| Crystal | Symmetry | System | Theory | Remark | Result | measured |
|---|---|---|---|---|---|---|
| orthorhombic Mn<sub>3</sub>AlB<sub>4</sub> | Pmmm | - | r²SCAN | - | ΔH<sub>f</sub> -0.39 eV atom⁻¹ | - |
| hexagonal MoNiP | P-62m | - | r²SCAN | - | average volume per atom 12.1 Å³/atom | volume 12.24 Å³/atom (diffraction) |
| hexagonal manganous oxide | P-6m2 | - | r²SCAN+U | - | total magnetic moment per atom 0.00 Bohr magnetons per atom | - |
| monoclinic NiCu<sub>2</sub>GeP<sub>4</sub> | P2<sub>1</sub> | - | r²SCAN+rVV10 | - | ρ 5.11 g/cm3; energy relative to the most stable decomposition products 68 meV per atom; density of states at the Fermi energy 0.26 per eV per atom | - |
| ErRu3O9 | P-3m1 | bands: r2scan | r²SCAN | - | bandwidth W of the frontier d manifold 2.35 eV; magnitude of the largest tight-binding hopping matrix element of the frontier d bands 0.486 eV; effective lattice dimensionality set by the strong intersite hopping amplitudes 2; frontier d-level spread 0.32 eV | - |
| orthorhombic trigermanium tetranitride | Pbcn | - | r²SCAN | - | average volume per atom 13.2 Å³/atom | - |
| Cs23Ti12O35 | Cm | - | r²SCAN+U | - | average volume per atom 23.8 Å³/atom | - |
| trigonal Ca<sub>2</sub>Y<sub>2</sub>O<sub>5</sub> | P-3m1 | - | r²SCAN | - | ρ 4.50 g/cm3; energy relative to the most stable decomposition products 62 meV per atom; atomization energy per atom 6.48 eV atom⁻¹ | - |
| orthorhombic MoFeGe | Pnma | - | r²SCAN | - | ΔH<sub>f</sub> -0.02 eV atom⁻¹ | - |
| orthorhombic Sr<sub>5</sub>GeAs<sub>2</sub> | Pnma | - | r²SCAN | - | ΔH<sub>f</sub> -1.07 eV atom⁻¹ | - |
| rocksalt hafnium(IV) carbide | - | no spin | r²SCAN | - | ΔH<sub>f</sub> -1.09 eV atom⁻¹ | HfC (Fm-3m): formation enthalpy -230.1 kJ/mol (298 K) |
| trigonal YNiTiS<sub>5</sub> | P3 | - | r²SCAN+rVV10 | - | ρ 3.68 g/cm3; energy relative to the most stable decomposition products 112 meV per atom; atomization energy per atom 5.06 eV atom⁻¹; density of states at the Fermi energy 0.28 per eV per atom | - |
| orthorhombic CuAlW<sub>2</sub>N<sub>4</sub> | Pnnm | - | r²SCAN | - | average volume per atom 9.4 Å³/atom | - |
| hexagonal Ru<sub>7</sub>B<sub>3</sub> | P6<sub>3</sub>mc | - | r²SCAN+DMFT at 600 K with a fixed double counting | - | magnetic-ion share of the DMFT DOS at the gap edge where that share is smaller (0 if gapless or if a wide band sets the gap) 0.00 % | - |
| orthorhombic InRhTiO<sub>5</sub> | Pna2<sub>1</sub> | - | r²SCAN+U | - | ΔH<sub>f</sub> -2.11 eV atom⁻¹ | - |
| triclinic Ba<sub>2</sub>Ti<sub>2</sub>Te<sub>5</sub> | P-1 | - | r²SCAN | the magnetic order is undecided | largest local moment 1.18 μ_B; μ_0M_s 0.07 T; magnitude of the spin polarisation P at the Fermi energy 80 %; energetic preference for ferromagnetism over the lowest-lying alternative ordering 0.0 meV per magnetic atom | - |
| Sb2B3N3Te3 | P321 | - | HSE | - | calculated smallest direct gap 1.16 eV | - |
| rhombohedral MoCuAsS | R3m | - | r²SCAN+rVV10 | - | ρ 6.80 g/cm3; atomization energy per atom 4.41 eV atom⁻¹ | - |
| orthorhombic BaHgGe<sub>2</sub>O<sub>6</sub> | Pbcn | - | r²SCAN | - | calculated band gap 2.87 eV | - |
| tetragonal Mn<sub>2</sub>IrPd | I4/mmm | - | r²SCAN | - | average volume per atom 14.2 Å³/atom | - |
| Rh3B7O13Br | F-43c | - | HSE | - | calculated smallest direct gap 3.11 eV | - |
| rhombohedral La<sub>4</sub>Ti<sub>2</sub>ReO<sub>12</sub> | R-3 | - | r²SCAN+U | - | total magnetic moment per atom 0.00 Bohr magnetons per atom | - |
| monoclinic Cu<sub>2</sub>Mg<sub>3</sub>MnV<sub>4</sub>O<sub>16</sub> | C2/m | - | r²SCAN+U | - | shear modulus G 58 GPa; Young's modulus 150 GPa | - |
| hexagonal Rh<sub>4</sub>SnTe<sub>3</sub> | P6<sub>3</sub>/mmc | - | r²SCAN | - | ρ 9.64 g/cm3; energy relative to the most stable decomposition products 40 meV per atom; atomization energy per atom 4.37 eV atom⁻¹; density of states at the Fermi energy 0.61 per eV per atom | - |